First-principles data

Task: estimate the PBE+D3(BJ) result for GaAlSb2 (space group P-4m2, #115).
Answer: theoretical band gap 0.64 eV

Q: What does MACE-MPA-0 (machine-learned potential) give for Ta3AlC4 (space group Cmmm)?
A: The formation energy is -0.37 eV/atom.

Task: estimate the r²SCAN result for Ru2CuAl6 (space group C2/m, #12).
Answer: density of states within about 0.2 eV of the Fermi level 0.201 states/eV per atom

Q: What does GGA-PBE give for InAl2PAs2 (space group Imm2) (-2.4% biaxial strain in the (010) plane)?
A: The lowest optical phonon at the zone centre (negative if imaginary) is 73.87 cm⁻¹, the mean electronic relative permittivity is 10.04 and the long-wavelength refractive index (mean over directions) is 3.168.

Q: What does LAK give for Nb3MoN4 (space group Pmm2) (+4.5% uniaxial strain along [010], other dimensions held)?
A: The density of states within about 0.2 eV of the Fermi level is 0.295 states/eV per atom.

Q: What does GGA-PBEsol give for GaAl4As5 (space group R3m, #160) (uniaxial strain ε = -1.2% along [0001])?
A: The volume is 22.7 Å³/atom.

Task: estimate the GGA-PBE result for a sheet of WMoS4 (under an in-plane biaxial strain of +1%).
Answer: electron affinity 4.30 eV

Task: estimate the GGA-PBEsol result for HfNb4N5 (space group Immm, #71) (at 5 GPa).
Answer: longest distance from Hf to its first shell of neighbours 2.171 Å and change in volume -1.513 %

Task: estimate the GGA-PBEsol result for Mn2SiTeO7 (space group Cm, #8) (under biaxial strain of -0.8% in the (001) plane).
Answer: volume 11.7 Å³/atom

Task: estimate the GGA-PBEsol result for Y2CoAgBi2 (space group R3m, #160) (under biaxial strain of -1% in the (0001) plane).
Answer: strain normal to the (0001) plane 0.829 %

Task: estimate the PET-MAD-S 1.6 (machine-learned potential) result for PbGe5 (space group I-4m2, #119).
Answer: elastic constant C44 35.43 GPa, Poisson's ratio (Hill average) 0.276, longitudinal speed of sound in a polycrystal 3.905 km/s, transverse speed of sound in a polycrystal 2.172 km/s and elastic Debye temperature 243.1 K

Q: What does GGA-PBEsol give for GaAlAsSb (space group P3m1)?
A: The lattice constant a is 4.175 Å, the lattice constant c is 6.882 Å, the density is 4.688 g/cm³, the mean distance to the nearest neighbour is 2.521 Å, the shortest distance from Sb to its first shell of neighbours is 2.606 Å and the longest distance from Sb to its first shell of neighbours is 2.646 Å.

Q: What does GGA-PBEsol give for 3C-SiC (space group F-43m) (+1% biaxial strain in the (001) plane)?
A: The lowest optical phonon at the zone centre (negative if imaginary) is 773.0 cm⁻¹.

Task: estimate the MACE-MPA-0 (machine-learned potential) result for Al2PAs (space group P3m1, #156).
Answer: volume 22.1 Å³/atom

Q: What does LDA give for CsBiF4 (space group R-3m, #166) ([0001], [1-100] shear strain component = +0.75%)?
A: The energy relative to the unstrained cell is 0.072 meV/atom and the shear stress is 0.163 GPa.

Task: estimate the GGA-PBEsol result for a sheet of Bi2Te3 (dibismuth tritelluride) (remark: without LO-TO splitting).
Answer: highest zone-center phonon 148 cm-1

Q: What does GGA-PBEsol give for MgZnGe2O6 (space group R3, #146)?
A: The theoretical band gap is 2.94 eV.

Q: What does MEAM (force field) give for NiAl7 (space group I4/mmm, #139) (under biaxial strain of +1.2% in the (001) plane) (remark: without LO-TO splitting)?
A: The highest zone-center phonon is 385 cm-1.

Q: What does GGA-PBEsol give for ZrMoN2 (space group P-6m2, #187) (under biaxial strain of +0.75% in the (0001) plane)?
A: The theoretical band gap is 0.00 eV.

Q: What does r²SCAN give for Sr2Ga3Al5 (space group P2) (at 3 GPa)?
A: The density of states within about 0.2 eV of the Fermi level is 0.209 states/eV per atom.

Q: What does SCAN give for KGaOSe (space group Pmm2, #25)?
A: The density of states within about 0.2 eV of the Fermi level is 0.159 states/eV per atom and the mean Fermi velocity is 3.890 10⁵ m/s.

Task: estimate the GGA-PBE result for Nb5MoN6 (space group Amm2, #38) (uniaxial strain ε = +2% along [010]).
Answer: lattice constant a 5.540 Å, lattice constant b 3.028 Å, lattice constant c 15.33 Å, density 8.322 g/cm³, mean distance to the nearest neighbour 2.190 Å and shortest distance from Nb to its first shell of neighbours 2.183 Å

Q: What does SevenNet-0 (machine-learned potential) give for Gd2Au2GaSb (space group P-6m2, #187)?
A: The elastic constant C44 is 18.43 GPa.

Q: What does GGA-PBE give for In2O3 (space group Pnma)?
A: The volume is 12.8 Å³/atom.
In experiments on In2O3 (R-3c), the volume is 12.61 Å³/atom (diffraction).